Sr2MnSn2O8 in #12
functional: r²SCAN+U
bulk elastic modulus: 116 GPa

MnGaAl2 in #139
functional: DFT-r2SCAN
bulk elastic modulus: 86 GPa

Hf3TiC4 in #65
functional: DFT-r2SCAN
bulk elastic modulus: 246 GPa

CdZnSi2As4 in #82
functional: r²SCAN+rVV10
bulk elastic modulus: 75 GPa

LaAsTe in #62
functional: r²SCAN+D4
bulk elastic modulus: 62 GPa

SiAsS in C2/m
functional: r²SCAN+rVV10
bulk elastic modulus: 26 GPa

TiZn2 Laves phase, spin polarisation off
functional: DFT-r2SCAN
bulk elastic modulus: 124 GPa

Ti4NbTe8 in C2/m
functional: r²SCAN+rVV10
bulk elastic modulus: 52 GPa

zircon-type calcium chromate(VI)
functional: DFT-r2SCAN
bulk elastic modulus: 80 GPa
measured: bulk modulus = 103.7 GPa (powder, energy-dispersive X-ray diffraction in a diamond anvil cell)

PbVO3 in #99
functional: r²SCAN+U
bulk elastic modulus: 65 GPa

MgZnO2 in P3m1
functional: DFT-r2SCAN
bulk elastic modulus: 137 GPa

wollastonite-type calcium metagermanate
functional: DFT-r2SCAN
bulk elastic modulus: 88 GPa
measured: bulk modulus = 82 GPa (wollastonite)

MgZn2O3 in Imm2
functional: r²SCAN+rVV10
bulk elastic modulus: 144 GPa

Y4GeS3 in #166
functional: DFT-r2SCAN
bulk elastic modulus: 84 GPa

Sc6Ni2Si in Immm
functional: DFT-r2SCAN
bulk elastic modulus: 82 GPa

α-gallium sesquioxide
functional: DFT-r2SCAN
bulk elastic modulus: 235 GPa
measured: bulk modulus = 220 GPa (powder, synchrotron X-ray diffraction in a diamond-anvil cell)

La2SiO2 in #139, spin polarisation off
functional: DFT-r2SCAN
bulk elastic modulus: 59 GPa

cobalt(II) aluminate spinel
functional: DFT-r2SCAN
bulk elastic modulus: 212 GPa

HgAl2O(BO3)2 in R32
functional: DFT-r2SCAN
bulk elastic modulus: 118 GPa

Cr3MoO6 in #146
functional: r²SCAN+U+rVV10
bulk elastic modulus: 228 GPa

Cs3AlTe3 in P21/c
functional: r²SCAN+rVV10
bulk elastic modulus: 13 GPa

antifluorite sodium monoxide, spin polarisation off
functional: r²SCAN+U
bulk elastic modulus: 53 GPa
measured: Na2O (Fm-3m): bulk modulus = 55.6 GPa (synchrotron powder X-ray diffraction in a diamond anvil cell)

Bi2Sn2Te2S3 in #164
functional: r²SCAN+rVV10
bulk elastic modulus: 37 GPa

LiSbTeO6 in #163
functional: DFT-r2SCAN
bulk elastic modulus: 73 GPa

TiWP2 in P-3m1
functional: DFT-r2SCAN
bulk elastic modulus: 189 GPa

CaTh4Pd15 in #123
functional: DFT-r2SCAN
bulk elastic modulus: 139 GPa

Mo3Si4 in I4/mmm
functional: DFT-r2SCAN
bulk elastic modulus: 227 GPa

Cd2SnSe4 in #82
functional: r²SCAN+rVV10
bulk elastic modulus: 35 GPa

La2Ni7 in R-3m
functional: DFT-r2SCAN
bulk elastic modulus: 131 GPa

BaYAgTe3 in #63
functional: r²SCAN+rVV10
bulk elastic modulus: 41 GPa

ZnC5PO3NH6Cl2 in P21/c
functional: r²SCAN+D4
bulk elastic modulus: 15 GPa

Ba6Pd3Au in #11
functional: DFT-r2SCAN
bulk elastic modulus: 21 GPa